First-principles data

A neutral Si-on-S antisite in Sc$_{3}$SiS$_{2}$ (space group Immm) (30-atom cell) was studied in HSE06, where its density of electronic states g(E) within roughly 0.4 eV on either side of the Fermi level equals 0.196 states/eV per atom. the NaYTl$_{2}$Cl$_{6}$(11$\bar{2}$0) surface (space group R$\bar{3}$) (11.3 Å film) was studied in PBEsol, where its calculated E$_{g}$^dir equals 3.626 eV. Li$_{4}$SrAs$_{2}$ (space group R$\bar{3}$m) was studied in PBEsol, where its conduction-band effective mass equals 0.38 m₀. Fe replacing Mg in Ca$_{3}$MgN (space group Pm$\bar{3}$m) (1 in 8) was studied in MACE-MPA-0 (machine-learned potential), where its substitution energy equals 1.94 eV. A neutral vacancy on the Rb sublattice (8-fold site) in Rb$_{2}$AsP$_{2}$ (space group Fmmm) (50-atom cell) was studied in HSE06 (remark: doubtful), where its total spin magnetic moment of the cell equals 1 Bohr magnetons. A neutral Mg-on-La antisite in MgLa$_{3}$O (space group Pm$\bar{3}$m) (40-atom cell) was studied in vdW-DF2, where its density of electronic states g(E) within roughly 0.4 eV on either side of the Fermi level equals 0.930 states/eV per atom. Within PBEsol, La$_{4}$In$_{2}$O (space group I4/mmm) is found to have a density of electronic states g(E) within roughly 0.4 eV on either side of the Fermi level of 0.965 states/eV per atom, a Hill shear modulus of 17.60 GPa, an aggregate Young's modulus Y (VRH) of 47.85 GPa, a C$_{11}$ of 108.9 GPa, a C$_{12}$ of 38.45 GPa and a C$_{13}$ of 40.67 GPa. Experimentally, PbSe (rock salt, Fm-3m) has a bulk modulus of 47.9 GPa (298 K, high-pressure neutron powder diffraction). PbSe (space group C2/m) was studied in rVV10, where its compression modulus equals 26 GPa. LuTeH (space group P$\bar{6}$m2) was studied in PBEsol, where its Hill shear modulus equals 62.72 GPa, its aggregate Young's modulus Y (VRH) equals 149.2 GPa, its C$_{11}$ equals 151.7 GPa, its C$_{12}$ equals 40.60 GPa, its C$_{13}$ equals 43.86 GPa and its C$_{33}$ equals 161.5 GPa. A neutral vacancy on the Ag sublattice in Ni$_{2}$AgTe$_{3}$ (space group P$\bar{3}$m1) (36-atom cell, from the pure elements) was studied in optB86b-vdW (remark: doubtful: it includes the strain energy of another functional's geometry), where its formation energy equals 0.48 eV. the CaPt$_{2}$In(10$\bar{1}$0) surface (space group P6$_{3}$/mmc) (7.9 Å film) was studied in SevenNet-0 (machine-learned potential), where its surface energy σ equals 1.01 J/m^2. Within PBEsol, a (100) thin film of BaIn$_{3}$Bi (about 7 Å thick) (remark: doubtful) is found to have a density of electronic states g(E) within roughly 0.2 eV on either side of the Fermi level of 0.528 states/eV per atom. Within r²SCAN, a neutral S vacancy in Sc2CS (space group R-3m) (28-atom cell) is found to have an avg. 1NN radial relaxation around the defect (+ outward, − inward) of 0.032 Å and a largest displacement of a host atom of 0.042 Å. Within TASK, the (010) surface of ScInZnSe3 (space group P21/m) (5.8 Å film) is found to have a calculated VBM–CBM gap of 1.88 eV. As replacing Ge (next to 4 Pt) in Ti$_{4}$Pt$_{3}$NiGe$_{4}$ (space group Amm2) (1 in 8) was studied in HSE06 (remark: doubtful: it includes the strain energy of another functional's geometry), where its substitution energy equals 0.57 eV. Mn$_{10}$Ge$_{3}$Si$_{3}$ (space group P$\bar{6}$2m) was studied in HISS, where its density of electronic states g(E) within roughly 0.4 eV on either side of the Fermi level equals 0.315 states/eV per atom, its spin polarisation of the electronic states near the Fermi level equals -39.19 % and its largest atomic spin magnetic moment equals 3.866 Bohr magnetons.